Computed values

According to MACE-MPA-0+D3(BJ) (machine-learned potential), Mg2GeSiAs4 (I-4) has an elastic constant C44 of 34.43 GPa, a highest zone-centre vibration of the computed cell of 382.1 cm⁻¹, a Poisson's ratio (Hill average) of 0.353, a longitudinal speed of sound in a polycrystal of 4.915 km/s, a transverse speed of sound in a polycrystal of 2.343 km/s and an elastic Debye temperature of 272.6 K. At the SevenNet-0 (machine-learned potential) level, Ta3Mo4Cr (P4/mmm) shows an elastic constant C44 of 40.72 GPa, a Poisson's ratio (Hill average) of 0.416, a longitudinal speed of sound in a polycrystal of 4.713 km/s, a transverse speed of sound in a polycrystal of 1.783 km/s and an elastic Debye temperature of 237.5 K. At the PET-MAD-S 1.6 (machine-learned potential) level, InRu2Ta (P4/mmm) shows an elastic constant C44 of 87.90 GPa, a Poisson's ratio (Hill average) of 0.280, a longitudinal speed of sound in a polycrystal of 4.981 km/s, a transverse speed of sound in a polycrystal of 2.756 km/s and an elastic Debye temperature of 360.6 K. According to PET-OMat-S (machine-learned potential), Pt5Mo (P-62m) has an elastic constant C44 of 42.59 GPa, a Poisson's ratio (Hill average) of 0.387, a longitudinal speed of sound in a polycrystal of 4.188 km/s, a transverse speed of sound in a polycrystal of 1.800 km/s and an elastic Debye temperature of 242.8 K. According to PET-OMat-S (machine-learned potential), PdLaGeP (P4/nmm) has an elastic constant C44 of 33.73 GPa, a Poisson's ratio (Hill average) of 0.305, a longitudinal speed of sound in a polycrystal of 4.367 km/s, a transverse speed of sound in a polycrystal of 2.315 km/s and an elastic Debye temperature of 276.7 K. According to PET-OMAD-S (machine-learned potential), Pt3B2 (R-3c) has an elastic constant C44 of 125.0 GPa, a Poisson's ratio (Hill average) of 0.353, a longitudinal speed of sound in a polycrystal of 4.697 km/s, a transverse speed of sound in a polycrystal of 2.238 km/s and an elastic Debye temperature of 326.5 K. At the MACE-MPA-0 (machine-learned potential) level, Cu3Pt12W (P4/mmm) shows an elastic constant C44 of 106.2 GPa and a Poisson's ratio (Hill average) of 0.340. According to MACE-MPA-0 (machine-learned potential), WFe5Si4 (P4/mmm) has an elastic constant C44 of 136.0 GPa, a Poisson's ratio (Hill average) of 0.289, a longitudinal speed of sound in a polycrystal of 6.980 km/s, a transverse speed of sound in a polycrystal of 3.805 km/s and an elastic Debye temperature of 573.7 K. At the HSE06 level, Hg2GeSiP4 (I-4) shows an elastic constant C44 of 59.18 GPa, a Poisson's ratio (Hill average) of 0.259, a longitudinal speed of sound in a polycrystal of 4.815 km/s, a transverse speed of sound in a polycrystal of 2.745 km/s and an elastic Debye temperature of 325.7 K. According to SevenNet-0 (machine-learned potential), Sr2Ba2P2O (I4/mmm) has an elastic constant C44 of 15.58 GPa, a Poisson's ratio (Hill average) of 0.291, a longitudinal speed of sound in a polycrystal of 4.119 km/s, a transverse speed of sound in a polycrystal of 2.235 km/s and an elastic Debye temperature of 242.3 K. According to MACE-MPA-0 (machine-learned potential), SrMg2Au4Al (R-3m) has an elastic constant C44 of 21.94 GPa, a Poisson's ratio (Hill average) of 0.328, a longitudinal speed of sound in a polycrystal of 2.940 km/s, a transverse speed of sound in a polycrystal of 1.486 km/s and an elastic Debye temperature of 179.0 K. According to SevenNet-0 (machine-learned potential), Al4Cu2Fe (R-3m) has an elastic constant C44 of 31.36 GPa, a Poisson's ratio (Hill average) of 0.369, a longitudinal speed of sound in a polycrystal of 5.932 km/s, a transverse speed of sound in a polycrystal of 2.701 km/s and an elastic Debye temperature of 377.5 K. According to PET-MAD-S 1.6 (machine-learned potential), TiIrGe (P-62m) has an elastic constant C44 of 59.26 GPa, a Poisson's ratio (Hill average) of 0.316, a longitudinal speed of sound in a polycrystal of 4.939 km/s, a transverse speed of sound in a polycrystal of 2.563 km/s and an elastic Debye temperature of 344.7 K. As measured, TiIrGe (Pnma) has a Debye temperature of 399 K (polycrystal, calorimetric, T^3 term of low-temperature specific heat). At the MACE-MPA-0 (machine-learned potential) level, Nb2FePtSn2 (I-42d) shows an elastic constant C44 of 69.24 GPa, a Poisson's ratio (Hill average) of 0.334, a longitudinal speed of sound in a polycrystal of 5.140 km/s, a transverse speed of sound in a polycrystal of 2.565 km/s and an elastic Debye temperature of 321.7 K. According to PET-OMat-S (machine-learned potential), TiK3Cl6 (R-3) has an elastic constant C44 of 6.79 GPa, a Poisson's ratio (Hill average) of 0.316, a longitudinal speed of sound in a polycrystal of 3.454 km/s, a transverse speed of sound in a polycrystal of 1.791 km/s and an elastic Debye temperature of 190.6 K. At the SevenNet-l3i5 (machine-learned potential) level, CuNi4Co (P4/mmm) shows an elastic constant C44 of 116.1 GPa, a Poisson's ratio (Hill average) of 0.323, a longitudinal speed of sound in a polycrystal of 5.879 km/s, a transverse speed of sound in a polycrystal of 3.009 km/s and an elastic Debye temperature of 453.4 K. At the r²SCAN level, HfZnCu2S4 (P-42m) shows an elastic constant C44 of 27.58 GPa, a Poisson's ratio (Hill average) of 0.371, a longitudinal speed of sound in a polycrystal of 4.596 km/s, a transverse speed of sound in a polycrystal of 2.082 km/s and an elastic Debye temperature of 258.5 K. According to r2SCAN+D3(BJ), SnS2 (stannic sulfide) (P42/nmc) has an elastic constant C44 of 12.48 GPa and a Poisson's ratio (Hill average) of 0.281. According to MACE-MPA-0 (machine-learned potential), InAu2Zr2 (P42/mnm) has an elastic constant C44 of 43.36 GPa, a Poisson's ratio (Hill average) of 0.349, a longitudinal speed of sound in a polycrystal of 3.958 km/s, a transverse speed of sound in a polycrystal of 1.906 km/s and an elastic Debye temperature of 231.7 K. According to MACE-MPA-0 (machine-learned potential), La2TeH4 (R-3m) has an elastic constant C44 of 25.77 GPa and a Poisson's ratio (Hill average) of 0.231. At the MACE-MPA-0 (machine-learned potential) level, RhCo8 (I4/mmm) shows an elastic constant C44 of 138.6 GPa, a Poisson's ratio (Hill average) of 0.280, a longitudinal speed of sound in a polycrystal of 6.049 km/s, a transverse speed of sound in a polycrystal of 3.346 km/s and an elastic Debye temperature of 493.1 K. At the PET-OMat-S (machine-learned potential) level, Ni15CoMn4 (P4/mmm) shows an elastic constant C44 of 131.0 GPa and a Poisson's ratio (Hill average) of 0.284. According to SevenNet-0 (machine-learned potential), Al3MnSc3Si2 (P-62m) (remark: not the ground state) has an elastic constant C44 of 54.40 GPa, a Poisson's ratio (Hill average) of 0.328, a longitudinal speed of sound in a polycrystal of 6.610 km/s, a transverse speed of sound in a polycrystal of 3.342 km/s and an elastic Debye temperature of 435.9 K. At the r²SCAN level, AlCo2RuC (P4/mmm) (remark: doubtful) shows an elastic constant C44 of 118.3 GPa and a Poisson's ratio (Hill average) of 0.266. According to SevenNet-l3i5 (machine-learned potential), Au2PdCr (P4/mmm) (remark: doubtful: it relaxed to a cell whose proportions differ from the given one's by over 8%) has an elastic constant C44 of 64.68 GPa, a Poisson's ratio (Hill average) of 0.377, a longitudinal speed of sound in a polycrystal of 3.713 km/s, a transverse speed of sound in a polycrystal of 1.649 km/s and an elastic Debye temperature of 216.1 K. At the PET-MAD-S 1.6 (machine-learned potential) level, Y8Ca (I4/mmm) shows an elastic constant C44 of 23.80 GPa, a Poisson's ratio (Hill average) of 0.291, a longitudinal speed of sound in a polycrystal of 3.622 km/s, a transverse speed of sound in a polycrystal of 1.967 km/s and an elastic Debye temperature of 201.9 K. According to MACE-MPA-0+D3(BJ) (machine-learned potential), HfSeH2 (R-3m) has an elastic constant C44 of 19.28 GPa and a Poisson's ratio (Hill average) of 0.228. According to PET-OMat-S (machine-learned potential), V3Zr2Hf3N8 (R3m) has an elastic constant C44 of 158.7 GPa and a Poisson's ratio (Hill average) of 0.264. According to PET-MAD-S 1.6 (machine-learned potential), ZnRh2Nb (I4/mmm) (remark: doubtful: it relaxed to a cell whose proportions differ from the given one's by over 8%) has an elastic constant C44 of 124.5 GPa, a Poisson's ratio (Hill average) of 0.300, a longitudinal speed of sound in a polycrystal of 5.841 km/s, a transverse speed of sound in a polycrystal of 3.124 km/s and an elastic Debye temperature of 424.1 K. At the PET-OMat-S (machine-learned potential) level, Mo4Ta5 (I4/mmm) shows an elastic constant C44 of 59.55 GPa, a Poisson's ratio (Hill average) of 0.357, a longitudinal speed of sound in a polycrystal of 4.713 km/s, a transverse speed of sound in a polycrystal of 2.225 km/s and an elastic Debye temperature of 289.7 K. According to PBEsol, HfMgN2 (R-3m) has an elastic constant C44 of 106.3 GPa, a Poisson's ratio (Hill average) of 0.209, a longitudinal speed of sound in a polycrystal of 6.681 km/s, a transverse speed of sound in a polycrystal of 4.051 km/s and an elastic Debye temperature of 598.5 K. At the MACE-MPA-0 (machine-learned potential) level, Ni2RuW (P4/mmm) shows an elastic constant C44 of 150.3 GPa, a Poisson's ratio (Hill average) of 0.300, a longitudinal speed of sound in a polycrystal of 5.646 km/s, a transverse speed of sound in a polycrystal of 3.018 km/s and an elastic Debye temperature of 429.8 K.